Calculated properties

Zr$_5$Ga$_2$C$_3$ (#166) by optB86b-vdW → calculated energy gap 0.00 eV
Pd$_5$AuP (#123) by PBEsol → volume 14.9 Å³ per atom
CoNi$_3$Cu$_2$ (#164) by PBEsol (remark: without LO-TO splitting) → maximum zone-center phonon frequency (no LO-TO splitting) 292 cm⁻¹
GeSnC (I-4m2) by HSE06 → calculated energy gap 0.00 eV
Hf3Sc3CoSb2 (P-62m) by PBEsol (remark: without LO-TO splitting) → maximum zone-center phonon frequency (no LO-TO splitting) 226 cm⁻¹
LaAg$_2$Al$_2$ (#139) by PBEsol → DOS within ~0.2 eV of E$_F$ 0.633 states/eV per atom
IrB (#63), +1.5% equibiaxial strain in (010) by HSE06 → calculated energy gap 0.00 eV
NbV4Ni (F-43m) by PET-OMat-S (machine-learned potential) → bulk modulus 163 GPa
Hf4Mn2Ir4NiPtAl4 (I-42m) by r2SCAN → volume 15.0 Å³ per atom
cubic Laves phase LaAl2 (Fd-3m) by r2SCAN → DOS within ~0.2 eV of E$_F$ 0.582 states/eV per atom
Co$_2$Pd$_2$Mn (#107) by HSE06 → calculated energy gap 0.00 eV
RuO$_4$ (#15), under 1.5 GPa by HSE06+D3 → lattice parameter a 9.103 Å, unit cell dimension b 4.343 Å, cell length c 8.327 Å, density 3.729 g/cc, mean nearest-neighbour distance 1.669 Å; vs experiment: RuO4 (monoclinic, C2/c) at ambient pressure: density = 3.29 g/cm³ (relative density)
AgAuS$_2$ (#12), +1.5% equibiaxial strain in (010) by HSE06+D3(BJ) (remark: doubtful) → calculated energy gap 0.47 eV
CoAgCu$_2$ (#25) by LDA (remark: doubtful: it includes the strain energy of another functional's geometry) → ΔH$_f$ 0.28 eV/atom
Fe$_7$Ni$_2$ (#164) by r2SCAN (remark: without LO-TO splitting) → maximum zone-center phonon frequency (no LO-TO splitting) 290 cm⁻¹
MgTiAg$_4$ (#65) by SevenNet-0 (machine-learned potential) (remark: without LO-TO splitting) → maximum zone-center phonon frequency (no LO-TO splitting) 216 cm⁻¹
CaYPt$_2$Ga (#44) by PBEsol (remark: without LO-TO splitting) → maximum zone-center phonon frequency (no LO-TO splitting) 220 cm⁻¹
C$_{12}$H$_{16}$CdN$_2$Se$_8$ (#12) by r2SCAN+D3(BJ)-ATM → ΔH$_f$ 0.06 eV/atom
BaIrSiO6 (P312), +2.25% shear strain between [0001] and [11-20] by PBEsol (remark: doubtful) → E(ε) − E(0) 0.690 meV atom⁻¹, shear stress σ$_s$ 0.765 GPa
Cr3C (Pnma) by PBEsol → volume 9.4 Å³ per atom
Ga2Co2Ce (I4/mmm, no. 139) by r2SCAN (remark: doubtful) → volume 16.4 Å³ per atom
Sr2Zn2InGa5 (C2) by PET-OMat-S (machine-learned potential) → ΔH$_f$ -0.37 eV/atom
Si7GeSn6 (Imm2), at 8 GPa by GAM → volume 24.3 Å³ per atom
ZrMg2Ga (I4/mmm) by HISS+SOC → volume 20.5 Å³ per atom
hcp Ni, -3% equibiaxial strain in (10$\bar{1}$0) by r2SCAN → DOS within ~0.2 eV of E$_F$ 1.871 states/eV per atom, average electron speed at the Fermi level 2.118 10⁵ m/s, spin polarization P close to the Fermi level -85.02 %, highest spin magnetic moment among all atomic sites 0.734 μB, E(ε) − E(0) 26.00 meV atom⁻¹, average in-plane normal stress (+ tensile, − compressive) -11.62 GPa; vs experiment: unstrained Ni (fcc, Fm-3m): ordered moment = 0.6 μB (for Ni, 0 K, neutron diffraction)
Zr2VCo2Cu (P1) by r2SCAN+rVV10 → volume 14.4 Å³ per atom
Tl$_2$MnSiSe$_4$ (#121) by HSE06 → calculated energy gap 1.21 eV
CuNi$_3$Sn$_3$ (#8) by PET-OMat-S (machine-learned potential) (remark: without LO-TO splitting) → maximum zone-center phonon frequency (no LO-TO splitting) 248 cm⁻¹
Au$_2$NiSn (#123) by TM → DOS within ~0.2 eV of E$_F$ 0.595 states/eV per atom
C$_{22}$H$_{12}$S$_2$ (#4) by r2SCAN+D4 → direction-averaged hole mass m$_h$ (harmonic mean) 1.763 mₑ
CsNiRhCl6 (P-31m), +3% shear strain between [11-20] and [1-100] by HSE06 → highest spin magnetic moment among all atomic sites 1.510 μB
C$_{30}$H$_{15}$IN$_9$ (#1), under 4 GPa by MACE-MPA-0+D3(BJ) (machine-learned potential) (remark: doubtful: the cell isn't fully relaxed) → volume 10.3 Å³ per atom; vs experiment: C30H15IN9 (P1) at ambient pressure: volume = 12.48 Å³/atom (293 K, diffraction)